Simulation summary

[r2SCAN+U] monoclinic Ba6Ni5O16 (space group Cm, #8) (remark: the magnetic order is undecided): largest atomic moment = 1.97 μB, magnetisation = 0.12 T, lead of parallel spins over the best other order = 0.0 meV per magnetic atom
[r2SCAN] NaPdF6 (space group R-3): largest atomic moment = 0.36 μB, magnetisation = 0.11 T, size of the spin polarisation at Fermi level = 100 %, lead of parallel spins over the best other order = 15 meV per magnetic atom
[r2SCAN+U] trigonal NaNiMoF6 (space group P-31c, #163) (remark: the magnetic order is undecided): largest atomic moment = 1.77 μB, magnetisation = 0.49 T, lead of parallel spins over the best other order = 0.0 meV per magnetic atom
[r2SCAN+U+rVV10] Cs2CoMnCl6 (space group P-3m1) (remark: the magnetic order is undecided): largest atomic moment = 4.46 μB, magnetisation = 0.09 T, lead of parallel spins over the best other order = -5 meV per magnetic atom
[r2SCAN] hexagonal CrBe2 (space group P6_3/mmc, #194): largest atomic moment = 2.65 μB, magnetisation = 0.00 T, lead of parallel spins over the best other order = -369.1 meV per magnetic atom
[r2SCAN] tetragonal Mn2SiO4 (dimanganese silicate) (space group I-42m, #121): largest atomic moment = 4.02 μB, magnetisation = 0.00 T, lead of parallel spins over the best other order = -83 meV per magnetic atom [experiment: Mn2SiO4 (orthorhombic, Pnma): ordered moment = 5 μB (for Mn, 4.2 K)]
[r2SCAN] tetragonal MnNiAs (space group P4/nmm, #129): largest atomic moment = 3.79 μB, magnetisation = 0.00 T, size of the spin polarisation at Fermi level = 0.0 %, lead of parallel spins over the best other order = -50.8 meV per magnetic atom
[r2SCAN+rVV10] monoclinic Ni2ZrTe3 (space group P2_1/m, #11) (remark: the magnetic order is undecided): largest atomic moment = 0.34 μB, magnetisation = 0.06 T, size of the spin polarisation at Fermi level = 44 %, lead of parallel spins over the best other order = 0.0 meV per magnetic atom
[r2SCAN+U] tetragonal K2MnOF4 (space group P4/mmm, #123): largest atomic moment = 2.37 μB, magnetisation = 0.00 T, lead of parallel spins over the best other order = -114 meV per magnetic atom
[r2SCAN] Pr2NiMnO6 double perovskite (remark: 4f moments left out): largest atomic moment = 2.64 μB, magnetisation = 0.51 T, lead of parallel spins over the best other order = 27 meV per magnetic atom [experiment: saturation moment per atom = 0.548 μB (polycrystal, 5 K, magnetisation to 5 T)]
[r2SCAN] tetragonal Ca3N2 (tricalcium dinitride) (space group I4/mmm, #139): largest atomic moment = 0.20 μB, magnetisation = 0.06 T, size of the spin polarisation at Fermi level = 7 %, lead of parallel spins over the best other order = 3 meV per magnetic atom
[r2SCAN] tetragonal LuHfTi2Ge2 (space group P4/nmm, #129): largest atomic moment = 0.86 μB, magnetisation = 0.28 T, size of the spin polarisation at Fermi level = 15 %, lead of parallel spins over the best other order = 22 meV per magnetic atom